Calculated properties

## cubic Cu-Cd compound CuCd (space group Pm$\bar{3}$m)
AM05 results
cell volume per atom: 15.4 Å³ per atom

## rhombohedral gallium aluminum antimonide GaAlSb$_2$ (space group R3m), +2% isotropic strain within the (0001) plane
DFT (PBEsol) results
cell volume per atom: 29.8 Å³ per atom

## rhombohedral SnSi$_4$C$_5$ (space group R3m), +2.4% isotropic strain within the (10$\bar{1}$0) plane
DFT (LDA) results
cell volume per atom: 11.7 Å³ per atom

## tetragonal strontium vanadium carbide SrV$_2$C$_2$ (space group P4mm), ferromagnetic (100) sheets with alternating magnetization
DFT (PBE) results
cell volume per atom: 16.9 Å³ per atom

## AlInGa2S6 (space group R3), +1.2% biaxial strain in the (0001) plane
PET-OMat-S (machine-learned potential) results
cell volume per atom: 19.8 Å³ per atom

## Pb5STe4 (space group I4/mmm)
DFT (PBE) results
cell volume per atom: 33.9 Å³ per atom

## wurtzite SiGe (space group P6$_3$mc)
SevenNet-l3i5 (machine-learned potential) results
cell volume per atom: 21.9 Å³ per atom

## hexagonal sodium lead tin oxide Na$_2$PbSnO$_4$ (space group P$\bar{6}$m2)
DFT (PBE) results
cell volume per atom: 16.6 Å³ per atom

## Cu2AuAl (space group Fm-3m)
EAM (force field) results
cell volume per atom: 14.2 Å³ per atom

## AgAlO2 (space group P63/mmc)
SevenNet-l3i5+D3(BJ) (machine-learned potential) results
cell volume per atom: 11.1 Å³ per atom
experiment: volume 11.09 Å³/atom (diffraction)

## trigonal tantalum tungsten titanium nitride TaWTi$_2$N$_4$ (space group P3m1)
DFT (PBEsol) results
cell volume per atom: 9.9 Å³ per atom

## tetragonal Bi$_2$O$_2$Se (space group I4/mmm), -4.5% strain applied along the [001] axis
PBE+D3(BJ) results
cell volume per atom: 18.4 Å³ per atom
experiment: unstrained Bi2O2Se (I4/mmm): volume 18.49 Å³/atom (diffraction)

## MnCoNi2 (space group Pmmm), -2.4% uniaxial strain along [100]
MEAM (force field) results
cell volume per atom: 11.2 Å³ per atom

## tetragonal bismuth scandium aluminum oxide Bi$_2$ScAlO$_6$ (space group P4/mmm)
DFT (PBEsol) results
cell volume per atom: 11.8 Å³ per atom

## hexagonal tantalum niobium nitride TaNbN$_2$ (space group P$\bar{6}$)
DFT (PBEsol) results
cell volume per atom: 11.3 Å³ per atom

## cubic CsPbBr$_3$ (space group Pm$\bar{3}$m)
LAK results
cell volume per atom: 43.2 Å³ per atom
experiment: volume 40.45 Å³/atom (diffraction)